With LDA, we obtain for Na₂Rh (Fm-3m, cubic) (at 4 gigapascals) an average DOS within approximately ±0.2 eV of the Fermi level of 1.218 states/eV per atom, an average Fermi velocity of 1.853 10⁵ m/s and a largest on-site spin moment of 0.000 μB.
With r2SCAN, we obtain for ordered Cs₀.₂K₀.₈H (C2/m, monoclinic) a shortest Cs–neighbor distance in the first coordination shell of 3.047 Å and a maximum distance from Cs to its first-shell neighbors of 3.077 Å.
Calculations on ordered Sc₀.₈₇₅Al₀.₁₂₅N (P4/mmm, tetragonal) with PET-OMAD-S (machine-learned potential) yield a bulk modulus B of 194 GPa.
Calculations on Ir4PtAl5 (P4/mmm) with PBEsol yield a lowest optical-branch frequency at the BZ center (negative for an imaginary mode) of 46.21 cm-1.
Calculations on CuHg₂InSe₄ (Cm, monoclinic) with HISS yield a conduction-band effective mass of 0.07 m₀.
With PBEsol, we obtain for GdYIr₃Ga (R3m, rhombohedral) a ρ of 14.07 g/cm^3, an average nearest-neighbour interatomic distance of 2.691 Å, an Y–neighbour distance averaged over the 16 closest atoms of 3.150 Å and a Gd–neighbour distance averaged over the 16 closest atoms of 3.150 Å.
With PBEsol, we obtain for CsNaPdH2 (I4mm) (-0.75% biaxial strain in the (001) plane) a lowest optical-branch frequency at the BZ center (negative for an imaginary mode) of 17.21 cm-1.
With optB88-vdW, we obtain for InAuAs₂ (P2/m, monoclinic) (remark: doubtful) an average Fermi velocity of 6.283 10⁵ m/s.
Calculations on Cu₃UO₄ (I4/mmm, tetragonal) with PBEsol (remark: doubtful) yield a theoretical energy band gap of 0.00 eV.
Calculations on Mg₄LaAg (P4/mmm, tetragonal) with HSE06 yield a cell volume per atom of 24.0 Å³ per atom.
With r2SCAN, we obtain for Hg₂InAlBr₄ (Cm, monoclinic) a conduction-band effective mass of 0.55 m₀.
With optB88-vdW, we obtain for Al₂ScPd₃ (P4/mmm, tetragonal) (remark: doubtful: it includes the strain energy of another functional's geometry) a formation energy per atom of -0.86 eV/atom.
Calculations on 1T-TaS₂ (P-3m1, trigonal) (+3.6% strain applied along the [11-20] axis) with LDA (remark: without LO-TO splitting) yield a highest-frequency Γ mode without LO–TO splitting of 371 cm-1. As measured, unstrained TaS2 (2H, P63/mmc) has a highest zone-centre phonon of 400 cm⁻¹ (Raman spectroscopy).
Calculations on BAl₂N₃ (Cc, monoclinic) ((100) biaxial strain, ε_∥ = +2%, ε_⊥ = 0) with r2SCAN yield a theoretical energy band gap of 3.51 eV.
Calculations on CsRbKP (F-43m, cubic) with LDA yield a directional harmonic mean hole mass ⟨1/m_h*⟩⁻¹ of 0.793 m₀.
Calculations on PdGe (P2₁3, cubic) (at 15 gigapascals) with r2SCAN yield a lowest optical-branch frequency at the BZ center (negative for an imaginary mode) of 69.82 cm-1.